Simulation summary

Zr3Ti3Ge2P in P-62m, W substituting for Ti, 1 in 9 / PET-OMAD-S (machine-learned potential) / substitution energy 1.03 eV
Cs3O4Re in I-42m, no. 121, Ba_Cs (site 1 of 2), substitution level 1/12 / LDA / net spin moment of the cell 0.999 μB / largest spin moment on one atom 0.308 μB
AgErO8W2 in C2/m, no. 12 / r²SCAN0 (remark: doubtful) / theoretical widest gap near the Fermi level 5.430 eV
Al2InP2Sb in P3m1, no. 156 / PBEsol / volume 24.5 Å³ per atom
Mg2RhSi in P63/mmc / PBEsol / lowest optical phonon at the zone centre (negative if imaginary) 103.7 cm⁻¹
Cs2Ni3Te4 in Fmmm, no. 69 / PET-OMat-S (machine-learned potential) / volume 32.6 Å³ per atom
Ru3Ir3Co in R3m / PET-OMat-S (machine-learned potential) (remark: without LO-TO splitting) / highest zone-center phonon 250 cm⁻¹
Hf4SSe9Ta in P1, no. 1, Ta_Hf (q = 0) (site 3 of 4), periodic cell with 30 atoms / LDA / density of states within about 0.4 eV of the Fermi level 0.268 states/eV per atom
Au2BaCa2 (100) in I4/mmm, no. 139, 9.6 Å thick / PBEsol (remark: doubtful) / density of states within about 0.2 eV of the Fermi level 0.712 states/eV per atom
AcLaS4 (010) in Cm, no. 8, 10.3 Å thick / HSE06 / theoretical band gap 2.91 eV
Sn3PtS4Se4 in P1, neutral Se vacancy (site 1 of 4), 24-atom cell, from the pure elements / HSE06+D3(BJ) (remark: doubtful: it includes the strain energy of another functional's geometry) / formation energy 1.84 eV
Ba2O4PbSr in Cmmm, no. 65 / r²SCAN+rVV10 (remark: doubtful: the cell and its end members may not have kept one structure) / energy of mixing from Ba3SrO4 and Pb3SrO4 in the Cmmm structure 3.698 meV/atom
Co4NiPt (110) in Pmm2, no. 25, 6.2 Å thick / HSE06 / theoretical band gap 0.00 eV
boron nitride (BN) in P-6m2, no. 187, Au_B (site 1 of 2), 5.56% Au substitution / DSH (remark: doubtful) / theoretical widest gap near the Fermi level 3.083 eV; vs lab value: undoped BN (P-6m2): optical gap = 6.04 eV (deep-UV cryogenic micro-photoluminescence of the exciton)
Ti12Sn3Pb in Imm2 / PBEsol / density of states within about 0.4 eV of the Fermi level 1.162 states/eV per atom / shear modulus (Hill average) 42.33 GPa / Young's modulus (Hill average) 114.1 GPa / highest zone-centre vibration of the computed cell 278.8 cm⁻¹ / energy of mixing from Ti3Sn and Ti3Pb in the Cmcm structure 0.539 meV/atom / Poisson's ratio (Hill average) 0.347
Hf4Ni2PdPtSi4 in Pm, no. 6 / PBEsol / volume 17.0 Å³ per atom
CdHgSTe in I212121, no. 24 / r²SCAN+SOC / theoretical gap between filled and empty levels 0.076 eV
wolframite-type magnesium molybdate, Ti_Mo, substitution level 1/4 / HSE06 (remark: doubtful) / theoretical widest gap near the Fermi level 2.108 eV; vs lab value: undoped MgMoO4 (C2/m): band gap = 4.97 eV (single crystal, optical absorption edge)
NiRhSb2Sr (100) in P4/nmm, no. 129, 8.9 Å thick / MACE-MPA-0 (machine-learned potential) / surface energy 0.71 J/m²
Ba2Au5Ag5 in Pmmm, Cs substituting for Ba (next to 12 Ag and 6 Au), 25% Cs / HSE06 / density of states within about 0.4 eV of the Fermi level 0.320 states/eV per atom
Ba4PdZn3 in Pmm2, no. 25, Vac_Zn (q = 0) (site 2 of 3), supercell size: 32 atoms, reference: pure elements / r²SCAN+SOC (remark: doubtful: it includes the strain energy of another functional's geometry) / formation energy 0.66 eV
Ca2ZrO4 in Pbam, (010) surface, 19.6 Å film / HSE06 / electron affinity 1.14 eV
MgHgZn2Te2Se2 in C2 / HSE06 / density 5.629 g/cm³ / mean distance to the nearest neighbour 2.571 Å / lattice constant a 13.74 Å / lattice constant b 6.060 Å / lattice constant c 6.073 Å / β of the conventional cell 116.2 °
PdTeO3 in P21/m, sheet, 2 layers / LDA / ionization energy 4.71 eV